First-principles data

formula & space group & theory & volume [Å³/atom] & experimental value \\
\hline
ZrTiPd2 & P4/mmm & SevenNet-l3i5 (machine-learned potential) & 17.5 & - \\
cubic TaZrBa$_2$O$_6$ & Fm$\bar{3}$m & hybrid DFT (HSE06) & 14.2 & - \\
tetragonal PdPt$_4$Co & P4/mmm & EAM (force field) & 14.2 & - \\
orthorhombic Zn$_2$CdS$_3$ & Imm2 & hybrid DFT (HSE06) & 21.6 & - \\
rhombohedral Ti & R$\bar{3}$m & PET-OMat-S (machine-learned potential) & 17.3 & Ti (P63/mmc): volume = 17.64 Å³/atom (diffraction) \\
Cs2SnHgBr6 & R-3 & hybrid DFT (HSE06) & 37.5 & - \\
orthorhombic Zn$_5$Pd & Cmmm & DFT (r2SCAN) & 13.9 & - \\
tetragonal Bi$_2$HgSn$_2$ & P4/mbm & DFT-PBEsol & 29.2 & - \\
rhombohedral SnPdF$_6$ & R$\bar{3}$m & DFT-PBEsol & 12.9 & - \\
orthorhombic Pd$_2$NiPt$_3$Ca$_3$Ge$_6$ & F222 & DFT (r2SCAN) & 18.4 & - \\
CsAg3Se2 & C2/m & DFT-PBEsol & 25.0 & volume = 26.02 Å³/atom (diffraction) \\
cubic Zn$_4$Pt$_4$RhIr$_3$Sc$_4$ & P$\bar{4}$3m & DFT (r2SCAN) & 15.3 & - \\
monoclinic TiZr$_2$HfS$_4$O$_4$ & C2 & DFT (r2SCAN) & 18.2 & - \\
Mg2Ga & P63/mmc & optB86b-vdW & 20.4 & Mg2Ga (P-62c): volume = 20.15 Å³/atom (diffraction) \\
TaNbC2 & I41/amd & PET-OMAD-S (machine-learned potential) & 11.0 & - \\
rhombohedral GaTe & R$\bar{3}$m & rVV10 & 31.7 & GaTe (C2/m): volume = 29.94 Å³/atom (diffraction) \\